Calculated properties

compound & space group & system & theory & result & experimental value \\
\hline
Cu3Au-type CrPt$_{3}$ & - & (001) in-plane biaxial strain of +1.5% & PBEsol & net magnetization 0.66 μB/atom & unstrained CrPt3 (Cu3Au type, Pm-3m): saturation moment per atom = 0.545 μB (0 K, ordered state) \\
MgCd2ZnS4 & R3m & - & WC & volume per atom 23.1 Å3/atom & - \\
TiS3 & Cmcm & +1.5% biaxial strain in the (010) plane, other dimensions held & r²SCAN+rVV10 & calculated bandgap 0.46 eV & unstrained TiS3 (P21/m): band gap = 0.9 eV (77 K, photocurrent spectroscopy) \\
ZnGeS3 & R-3 & - & HSE06 & crystallographic density D$_{x}$ 3.795 g/cc; mean nearest-neighbor separation 2.295 angstrom; unit-cell parameter a 6.108 angstrom; unit-cell parameter c 19.03 angstrom; S-site bond length averaged over the 3 nearest neighbours 2.356 angstrom & - \\